{"formula": "beta-HgS", "sg": "F-43m", "xc": "PET-OMAD-S (machine-learned potential)", "isotropic Poisson ratio (VRH)": 0.390, "longitudinal wave velocity of the polycrystalline aggregate [km/s]": 3.175, "S-wave velocity of the polycrystalline material [km/s]": 1.348, "elastic-constant Debye temperature T_D [K]": 154.4, "measured": "HgS (cinnabar, P3121): longitudinal speed of sound 2.4 km/s, transverse speed of sound 1.27 km/s; HgS (phase not stated): Debye temperature 152 K (calorimetric, extrapolated to 0 K)"}
{"formula": "RuAl", "sg": "P63/mmc, #194", "xc": "DFT (LDA)", "cell volume per atom [A^3/atom]": 13.5, "measured": "RuAl (Pm-3m): volume 13.39 Å³/atom (diffraction)"}
{"formula": "AgPb3", "sg": "Pm-3m, #221", "xc": "DFT-PBE", "S-wave velocity of the polycrystalline material [km/s]": 0.976, "elastic-constant Debye temperature T_D [K]": 107.9}
{"formula": "ordered Ta0.5Nb0.5Si2", "sg": "P4/mmm, #123", "xc": "rev-vdW-DF2", "cell volume per atom [A^3/atom]": 14.7}